Computed values

| crystal | space group | case | functional | remark | result | lab value |
|---|---|---|---|---|---|---|
| Ir$_{2}$Cu | Fm-3m | - | SevenNet-0 (machine-learned potential) | - | lowest optical phonon at the zone centre (negative if imaginary) 63.01 cm⁻¹ | - |
| Ti$_{3}$Mo$_{3}$SiGe$_{2}$ | P-62m | - | PET-OMat-S (machine-learned potential) | - | lowest optical phonon at the zone centre (negative if imaginary) 115.0 cm⁻¹ | - |
| hexagonal NbB$_{2}$ | - | -1.2% (0001) biaxial strain | PBEsol | - | lowest optical phonon at the zone centre (negative if imaginary) 437.1 cm⁻¹ | - |
| ScInN$_{2}$ | R-3m | - | SevenNet-0+D3(BJ) (machine-learned potential) | - | lowest optical phonon at the zone centre (negative if imaginary) 150.0 cm⁻¹ | - |
| rutile GeO2 | P42/mnm | at 4 GPa | LDA | - | lowest optical phonon at the zone centre (negative if imaginary) 144.9 cm⁻¹; mean electronic relative permittivity 4.201; long-wavelength refractive index (mean over directions) 2.050; birefringence (extraordinary less ordinary index) 0.075 | GeO2 (P42/mnm) at ambient pressure: electronic permittivity 4.4 (along c); GeO2 (hexagonal, P3121) at ambient pressure: size of the birefringence 0.04; GeO2 (tetragonal, rutile, P42/mnm) at ambient pressure: refractive index 2.05 |
| CdB2CGe | Pmn21 | - | PET-OMat-S (machine-learned potential) | - | lowest optical phonon at the zone centre (negative if imaginary) 19.53 cm⁻¹ | - |
| SrCdVO$_{4}$ | I4mm | - | PET-OMat-S (machine-learned potential) | doubtful: it relaxed to a cell whose proportions differ from the given one's by over 8% | lowest optical phonon at the zone centre (negative if imaginary) -66.55 cm⁻¹ | - |
| LaAgOTe | P3m1 | - | MACE-MPA-0 (machine-learned potential) | - | lowest optical phonon at the zone centre (negative if imaginary) 30.73 cm⁻¹ | - |
| SiGe | R-3m | +1% (10-10) biaxial strain | PBE | - | lowest optical phonon at the zone centre (negative if imaginary) 86.20 cm⁻¹ | - |
| GeS | R3m | - | PBE | - | lowest optical phonon at the zone centre (negative if imaginary) 127.9 cm⁻¹ | - |
| MoSeTe | - | two-dimensional structure, uniaxial Δa/a$_{0}$ = -3%, with a the shortest lattice vector | PBE | - | lowest optical phonon at the zone centre (negative if imaginary) 133.1 cm⁻¹ | - |
| InBP$_{2}$ | P-4m2 | - | PBEsol | - | lowest optical phonon at the zone centre (negative if imaginary) 112.5 cm⁻¹ | - |